First-principles data

cadmium indate in I41/amd, Se_Cd center, 1 in every 4 substituted | DD-r²SCANH (remark: doubtful) | computed width of the largest electronic gap close to EF 1.797 eV
PdPt4Fe5 in P4/mmm | PBEsol | lowest zone-centre optic mode frequency (negative when imaginary) 47.18 1/cm
HfSc2Mg in P4/mmm, (110)-oriented surface, slab thickness = 4.5 Å | HSE06 | work function 3.33 eV
ordered W0.75Mo0.25S0.25Se1.75 in Pm, neutral V_Se center (site 2 of 7), 24-atom supercell, referenced to the pure elements | rVV10 | defect formation energy 2.94 eV
AlB2P2As in C2, Se_P center (next to 2 Al and 2 B), 1 in every 12 substituted | PBEsol (remark: doubtful) | substitution energy 0.52 eV
Bi2CaO4 in C2/m | PBEsol | computed energy band gap 1.79 eV
AgAu4Mn in P4/mmm, (101)-oriented surface, slab thickness = 9.4 Å | HSEsol (remark: not the ground state; doubtful: it includes the strain energy of another functional's geometry) | surface energy γ 1.37 J m⁻²
Gd2O2Te in I4/mmm, (101) surface, 3.7 Å film | PBEsol | surface energy γ 0.82 J m⁻²
Al2GaPAs2 in Immm, (001)-oriented surface, slab thickness = 17.0 Å | HSE06 (remark: doubtful: it includes the strain energy of another functional's geometry) | surface energy γ 0.65 J m⁻²
Zn4La in Cmcm, (110)-oriented surface, slab thickness = 21.3 Å | HISS (remark: doubtful: it includes the strain energy of another functional's geometry) | surface energy γ 1.06 J m⁻²
chromium triiodide in R-3 | HSE06+D3(BJ) | maximum site-projected spin moment 3.325 μ_B; vs measured: ordered moment = 3 μB (for Cr, 4 K, neutron powder diffraction)
La3Rh9P2 in P-3m1, neutral P vacancy, 28-atom cell | HSE06 | N(E) within ~0.4 eV of EF 0.614 states/eV per atom
ordered K2Na0.25Li0.75P in Imm2 | PBEsol | volumetric mass density 1.802 g/cm3 | mean nearest-neighbour (NN) spacing 3.034 Å | cell parameter a 4.914 Å | length of lattice vector b 21.22 Å | c lattice constant 8.493 Å | mean bond length at the Na site for 3-fold coordination 2.900 Å
FeCrLaP2 in I-4m2, Cu_Fe center, 1 in every 5 substituted | r²SCAN+rVV10 | N(E) within ~0.4 eV of EF 0.539 states/eV per atom | spin polarization ratio near the Fermi energy 4.88 % | net μ_spin per cell 17.88 μ_B | maximum site-projected spin moment 2.232 μ_B
Co2RhRb2S4 in Fmmm, Ir_Co center, 1 in every 8 substituted | HSE06 | cell parameter a 5.839 Å | length of lattice vector b 10.16 Å | c lattice constant 14.32 Å | average nearest-neighbor distance at the 4-coordinate dopant site 2.320 Å | relative variation of the volume per atom 0.716 %
half-Heusler PtTiGe, Ru_Ti center, 1 in every 8 substituted | vdW-DF2 | net μ_spin per cell 0.000 μ_B | maximum site-projected spin moment 0.000 μ_B